Simulation summary

Formula & Symmetry & Case & Theory & Remark & Magnetic moment [μB/atom] & experiment \\
\hline
Ni$_{2}$Pt$_{3}$Co & #12 & - & PBEsol+SOC & - & 0.68 & - \\
SnCo$_{2}$U$_{2}$ & #127 & - & rVV10 & - & 0.35 & - \\
FeGaGe & Fddd & - & LDA & - & 0.40 & - \\
BiCoRbCl$_{6}$ & #149 & (11$\bar{2}$0) surface plane, 13.4 Å thick & PBEsol & doubtful: the cell isn't fully relaxed & 0.33 & - \\
UPS & #129 & - & r2SCAN & - & 0.77 & saturation moment per atom 0.3467 μB (5 K, spontaneous moment from easy-axis magnetisation) \\
CoRh$_{4}$ & #12 & - & LDA & - & 0.38 & - \\
NiCoYbSi$_{2}$ & #22 & - & AM05 & 4f moments left out & 0.00 & - \\
VHf$_{3}$Se$_{6}$Te$_{2}$ & #6 & 2D sheet, 1 ML & rVV10 & - & 0.11 & - \\